Computed values

Crystal  Space group  Case  Theory  Cell volume per atom [Å³ per atom]  experimental value
HfGeO4  Cmmm  +3% biaxial strain in the (001) plane  rMS-RPBEl  11.7  unstrained HfGeO4 (I41/a): volume = 10.34 Å³/atom (diffraction)
trigonal Ga₂In₂N₃As  P3m1, No. 156  -  optB86b-vdW  16.3  -
B2 CoAl  Pm-3m  -  GGA-PBEsol  11.2  -
Ba2ErPO6  Fm-3m  -  r2SCAN meta-GGA  12.8  -
FeCoNi2  P4/mmm  +1% biaxial strain in the (001) plane  DFT-LDA  10.3  -
GaAlN2  C2/m  -  DFT-LDA  10.3  -
tetragonal Sn₈Rh₃Ru  P422, No. 89  -  r2SCAN meta-GGA  19.7  -
orthorhombic Al₄P₂AsSb  Amm2, No. 38  -  PET-OMat-S+D3(BJ) (machine-learned potential)  22.9  -